Q: What does PBE give for ZrTa₂NbN₄ (zirconium tantalum niobium nitride) [Cmmm] (at 3 GPa)?
A: The lattice constant a is 6.263 angstrom, the unit cell dimension b is 8.879 angstrom, the unit-cell parameter c is 3.157 angstrom, the density is 11.39 g/cm³ and the mean nearest-neighbour (NN) spacing is 2.213 angstrom.

Q: What does r2SCAN give for AgGeNaS₃ [P2₁]?
A: The lattice constant a is 7.174 angstrom, the unit cell dimension b is 6.245 angstrom, the unit-cell parameter c is 7.223 angstrom, the density is 3.505 g/cm³, the mean nearest-neighbour (NN) spacing is 2.337 angstrom and the interaxial angle β in the conventional cell is 118.7 deg.

Q: What does PBEsol give for RuW2NbO8 [Cmmm] (at 12 GPa)?
A: The lattice constant a is 6.786 angstrom, the unit cell dimension b is 6.826 angstrom, the unit-cell parameter c is 5.497 angstrom, the density is 8.995 g/cm³, the mean nearest-neighbour (NN) spacing is 1.946 angstrom and the distance from ruthenium to the closest atom in its first coordination shell is 1.914 angstrom.

Task: estimate the PBEsol result for TaNbC₂ (tantalum niobium carbide) [P6̄].
Answer: lattice constant a 5.248 angstrom, unit-cell parameter c 6.003 angstrom, density 10.37 g/cm³, mean nearest-neighbour (NN) spacing 2.152 angstrom, distance from tantalum to the closest atom in its first coordination shell 2.134 angstrom and maximum first-shell Ta–neighbour separation r_max 2.176 angstrom

Task: estimate the PBEsol result for Mo₂WO₉ (molybdenum tungsten oxide) [P3̄m1] (at 2.5 GPa).
Answer: lattice constant a 5.345 angstrom, unit-cell parameter c 6.543 angstrom, density 5.332 g/cm³, mean nearest-neighbour (NN) spacing 1.888 angstrom, distance from tungsten to the closest atom in its first coordination shell 1.893 angstrom and maximum first-shell W–neighbour separation r_max 1.893 angstrom

Q: What does LDA give for Cu₃In intermetallic [P3̄m1] (at 6 GPa)?
A: The lattice constant a is 2.751 angstrom, the unit-cell parameter c is 8.090 angstrom, the density is 9.565 g/cm³, the mean nearest-neighbour (NN) spacing is 2.503 angstrom, the distance from copper to the closest atom in its first coordination shell is 2.431 angstrom and the maximum first-shell Cu–neighbour separation r_max is 2.751 angstrom.

Task: estimate the PBE+U result for Eu₅Sn₂As₆ (europium tin arsenide) [Pbam].
Answer: lattice constant a 12.52 angstrom, unit cell dimension b 14.00 angstrom and unit-cell parameter c 4.288 angstrom
As measured, Eu5Sn2As6 (Pbam) has a = 12.281, b = 13.941, c = 4.203 Å (150 K, diffraction, on the paper's own axes).

Task: estimate the PBEsol result for BeHgZn₂Te₄ (beryllium mercury zinc telluride) [C2] (+2.4% (001) biaxial strain).
Answer: lattice constant a 8.754 angstrom, unit cell dimension b 25.02 angstrom, unit-cell parameter c 6.066 angstrom, density 6.137 g/cm³, mean nearest-neighbour (NN) spacing 2.613 angstrom and distance from mercury to the closest atom in its first coordination shell 2.799 angstrom

Q: What does PBE+D3(BJ) give for ScSe₂TaTe₂ [P3m1] (+2% uniaxial deformation along [112̄0])?
A: The lattice constant a is 3.545 angstrom, the unit-cell parameter c is 13.52 angstrom, the density is 7.101 g/cm³, the mean nearest-neighbour (NN) spacing is 2.694 angstrom, the distance from scandium to the closest atom in its first coordination shell is 2.570 angstrom and the maximum first-shell Sc–neighbour separation r_max is 2.575 angstrom.

Task: estimate the PBE result for ErFe₆Al₆ intermetallic [Immm].
Answer: lattice constant a 4.980 angstrom, unit cell dimension b 8.483 angstrom and unit-cell parameter c 8.615 angstrom

Task: estimate the PBEsol result for HfTiSiGe [Pm].
Answer: lattice constant a 4.578 angstrom, unit cell dimension b 3.767 angstrom, unit-cell parameter c 7.570 angstrom, density 8.356 g/cm³, mean nearest-neighbour (NN) spacing 2.617 angstrom and interaxial angle β in the conventional cell 95.26 deg

Task: estimate the PBEsol result for CuAu-ordered GaAlAs2 [P-4m2].
Answer: lattice constant a 4.013 angstrom, unit-cell parameter c 5.667 angstrom, density 4.486 g/cm³ and mean nearest-neighbour (NN) spacing 2.456 angstrom